CsCl-type RuAl / r2SCAN meta-GGA / a 2.982 Å; vs observed: a = 2.992 Å (quoted from Fleischer et al.)
Fe6Mn (C2/m) / GGA-PBE / a 8.985 Å / unit-cell edge length b 2.825 Å / length of lattice vector c 6.364 Å / density 8.101 g/cc / mean distance to the closest neighbouring atom 2.449 Å / interaxial angle β in the conventional cell 98.11 degrees
AgAl (R-3m) / GGA-PBEsol / a 2.918 Å / length of lattice vector c 13.17 Å / density 6.913 g/cc / mean distance to the closest neighbouring atom 2.768 Å / shortest interatomic distance 2.768 Å
SnGeO2 (P4/nmm) / r²SCAN+rVV10 / a 3.681 Å / length of lattice vector c 9.068 Å
Co3PtSi4 (R3) / GGA-PBE / a 6.413 Å / length of lattice vector c 7.959 Å / density 8.508 g/cc / mean distance to the closest neighbouring atom 2.364 Å / average distance from Pt to its 13 nearest neighbors 2.638 Å
Sr2CuO3 (Immm) / GGA-PBE / a 3.552 Å / unit-cell edge length b 3.978 Å / length of lattice vector c 12.70 Å / density 5.308 g/cc / mean distance to the closest neighbouring atom 2.154 Å / shortest interatomic distance 1.965 Å; vs observed: a = 12.72, b = 3.904, c = 3.496 Å (orthorhombic chain cuprate, powder X-ray diffraction, on the paper's own axes)
SiC (P3m1), N substituting for C (site 1 of 5), 1 in 20 / GGA-PBE / a 3.097 Å / length of lattice vector c 12.64 Å / average distance from the impurity site to the 4 nearest atoms 1.936 Å / ΔV_atom/V_atom -0.508 %
Mg5ZnO6 (C2/m), N substituting for O (next to 5 Mg and 1 Zn), 8.33% N / GGA-PBE / a 15.71 Å / unit-cell edge length b 3.023 Å / length of lattice vector c 5.211 Å / average distance from the impurity site to the 6 nearest atoms 2.144 Å / ΔV_atom/V_atom 0.895 %